monoclinic gallium telluride (C2/m, No. 12), freestanding sheet, 2-layer slab / MACE-MPA-0+D3(BJ) (machine-learned potential) / cleaving energy: 0.3 J/m²
tetragonal tungsten vanadium molybdenum oxide (WV2MoO10) (P-4, No. 81) / PBE+D3(BJ) / average volume per atom: 14 Å³/atom
orthorhombic yttrium orthoaluminate (Imma, No. 74), strontium atom occupying an yttrium lattice site, 1-in-8 replacement / DFT (PBEsol) / lattice parameter along the a axis: 5.200 Å / b lattice parameter: 7.433 Å / c-axis length: 5.267 Å / average distance from the impurity site to the 5 nearest atoms: 2.465 Å / volumetric strain based on volume per atom: 0.802 %
monoclinic Bi2Sb2SeTe5 (C2/m, No. 12), freestanding sheet, 2-layer slab / PBE+D3(BJ) / EA: 4.4 eV
L11 PtCu, (10-10) facet, 6.3 Å slab / AM05 / work function: 5.2 eV
orthorhombic lead metastannate (Cmcm, No. 63), neutral lead on the tin site, 30-atom supercell, referenced to the pure elements / r2SCAN+D3(BJ) / ΔE_f: 2.6 eV
vacancy-ordered double perovskite cesium hexachlorostannate, (111) facet, 11.9 Å slab / HSE06@PBE / EA: 3.7 eV
monoclinic vanadium tin sulfide (VSnS4) (P2/m, No. 10), freestanding sheet, 2-layer slab / PBE+D3(BJ) / computed energy gap: 0.0 eV
InGa3O6 (Cm) / DFT (PBE) / lattice parameter along the a axis: 12.81 Å / b lattice parameter: 3.177 Å / c-axis length: 6.010 Å / mass density: 5.851 g/cm³ / average nearest-neighbor distance: 1.910 Å / average distance between Ga and its 4 nearest neighbours: 1.925 Å
monoclinic Bi3SbS3Te3 (Pm, No. 6), freestanding sheet, 2-layer slab / PBE+D3 (remark: doubtful) / EA: 4.9 eV
WMoS2Se2 (Pm) / GLLB-SC / reciprocal of the direction-averaged inverse hole effective mass: 0.873 m0
rocksalt zinc oxide (Fm-3m, No. 225), gallium atom occupying a zinc lattice site, 1-in-16 replacement / DFT (PBEsol) / computed width of the largest electronic gap close to E_F: 0.548 eV / computed HOMO-LUMO energy gap ΔE_HL: 0.000 eV [experiment: undoped ZnO (P63mc): band gap 3.37 eV (300 K)]
monoclinic indium gallium aluminum oxide (InGaAl2O6) (Cm, No. 8), neutral vacancy on the aluminum sublattice (6-fold site), 30-atom supercell, referenced to the pure elements / DFT (PBEsol) / ΔE_f: 12.4 eV
WMo5 (P2/m) / DFT (LDA) / density of electronic states g(E) within roughly 0.2 eV on either side of the Fermi level: 0.590 states/eV per atom
M'-yttrium tantalate / DFT (PBEsol) / mass density: 7.631 g/cm³ / average nearest-neighbor distance: 1.978 Å / lattice parameter along the a axis: 5.105 Å / b lattice parameter: 5.421 Å / c-axis length: 5.287 Å / β (conventional cell): 96.74 deg [experiment: a = 5.108 Å (powder XRD, on the paper's own axes); YTaO4 (M' monoclinic, P2/c): density 7.55 g/cm³ (lightly doped phosphor)]
rhombohedral tin arsenide (Sn4As3) (R-3m, No. 166), antimony atom occupying an arsenic lattice site (site 1 of 2), 1-in-12 replacement / DFT (r2SCAN) / density of electronic states g(E) within roughly 0.4 eV on either side of the Fermi level: 0.308 states/eV per atom
Y2AlSi2 (Immm), (100) surface, 8.1 Å film / DFT (LDA) / computed energy gap: 0.0 eV
tetragonal Ti-Co-Cu-Al compound TiCoCuAl (P4mm, No. 99), (110) facet, 4.0 Å slab / DFT (PBE) / density of electronic states g(E) within roughly 0.2 eV on either side of the Fermi level: 0.861 states/eV per atom
hexagonal KCaCO3F (P-6m2, No. 187), (11-20) facet, 10.3 Å slab / WC / ionization potential: 5.4 eV
lautite (CuAsS) / DFT (r2SCAN) / lattice parameter along the a axis: 11.34 Å / b lattice parameter: 3.768 Å / c-axis length: 5.410 Å / mass density: 4.900 g/cm³ / average nearest-neighbor distance: 2.269 Å / shortest interatomic distance: 2.267 Å [experiment: a = 11.347, b = 3.753, c = 5.453 Å (298 K, diffraction, on the paper's own axes); CuAsS (lautite, Pna21): density 4.9 g/cm³]
Pt2CdZn, (110) film, about 8 Å thick / DFT (PBEsol) / density of electronic states g(E) within roughly 0.2 eV on either side of the Fermi level: 0.357 states/eV per atom
rhombohedral Zn2PI (R3m, No. 160), freestanding sheet, 2-layer slab / HSE06@PBE / computed energy gap: 2.0 eV
orthorhombic titanium gallium antimonide (TiGaSb) (Fdd2, No. 43), (100) facet, 3.9 Å slab / DFT (PBEsol) / surface energy γ: 1.2 J/m²
monoclinic niobium tantalum titanium oxide (NbTaTi2O8) (C2/m, No. 12) / LAK / maximum local spin moment: 0.733 μ_B